First-principles data

Task: estimate the MEAM (force field) result for Mn4Fe4Ni [I4/mmm].
Answer: mean atomic volume 11.9 A^3/atom

Task: estimate the PBEsol result for Co3NiZr2 [R-3m, #166].
Answer: mean atomic volume 13.2 A^3/atom

Task: estimate the r2SCAN result for Co3IrTaTi [R3m, #160] (remark: doubtful).
Answer: mean atomic volume 13.5 A^3/atom

Task: estimate the HSE06 result for Al2Ga3Zr3 [Pmmm, #47] (ε_biax = +0.75% in the (100) plane).
Answer: mean atomic volume 18.3 A^3/atom

Q: What does PBEsol give for Ba2Na4Sn2SeS5Te2 [Cm]?
A: The mean atomic volume is 27.1 A^3/atom.

Q: What does PBEsol give for FeSi2 [P6/mmm, #191]?
A: The mean atomic volume is 12.6 A^3/atom.
Experimentally, FeSi2 (P4/mmm) has a volume of 12.47 Å³/atom (diffraction).

Task: estimate the rMS-RPBEl result for AlBaIn2Mn [P4/mmm, #123].
Answer: mean atomic volume 25.0 A^3/atom

Q: What does rMS-RPBEl give for B2CaPt6 [P6/mmm, #191] (under 4.5 GPa pressure)?
A: The mean atomic volume is 15.9 A^3/atom.